Simulation summary

compound; space group; case; lab value; functional; remark; result
Cu3Pt2Co2; #12; -; -; DFT (PBEsol); -; "average DOS within approximately ±0.2 eV of the Fermi level 0.994 states/eV per atom; spin polarisation near the Fermi level -60.35 %; Hill-averaged shear modulus GH 76.14 GPa; Young's modulus (Voigt–Reuss–Hill average) 203.5 GPa; largest local magnetic moment (spin contribution) 1.690 μ_B; ν_VRH 0.336"
Sc5Ag4In; P4/mmm; +1.5% biaxial strain in the (001) plane; -; TPSS; -; average DOS within approximately ±0.2 eV of the Fermi level 0.906 states/eV per atom
ordered HgS0.5Se0.5; #59; in the Cd2SSe lattice; -; DFT-LDA; doubtful; average DOS within approximately ±0.2 eV of the Fermi level 0.484 states/eV per atom
dicobalt boride; #140; at a pressure of 7.5 GPa; Co2B (tetragonal I4/mcm) at ambient pressure: ordered moment 0.76 μB (for Co, magnetization); HSE06 hybrid DFT; -; "average DOS within approximately ±0.2 eV of the Fermi level 0.186 states/eV per atom; spin polarisation near the Fermi level -21.72 %; largest local magnetic moment (spin contribution) 1.637 μ_B"
AlAg2Ti; #123; -; -; HSE12; -; "average DOS within approximately ±0.2 eV of the Fermi level 0.343 states/eV per atom; Hill-averaged shear modulus GH 38.77 GPa; Young's modulus (Voigt–Reuss–Hill average) 103.4 GPa; elastic stiffness coefficient c11 168.3 GPa; elastic stiffness coefficient c13 96.35 GPa; elastic stiffness coefficient c33 104.5 GPa"
Ru3Co3Ni; I4mm; -4.5% biaxial strain in the (001) plane, other dimensions held; -; r2SCAN meta-GGA; -; "average DOS within approximately ±0.2 eV of the Fermi level 1.093 states/eV per atom; largest local magnetic moment (spin contribution) 1.894 μ_B"
B11 TiAu; P4/nmm; +1% biaxial strain in the (001) plane; -; BEEF-vdW; -; "average DOS within approximately ±0.2 eV of the Fermi level 0.550 states/eV per atom; mean Fermi velocity ⟨vF⟩ 3.810 10⁵ m/s; E_strained − E_unstrained 1.376 meV/atom; mean in-plane normal stress in the tension-positive convention 1.451 GPa"
Mn2SrTe3; #164; -; -; DFT-LDA; not the ground state; "average DOS within approximately ±0.2 eV of the Fermi level 0.320 states/eV per atom; spin polarisation near the Fermi level 19.36 %; largest local magnetic moment (spin contribution) 4.154 μ_B"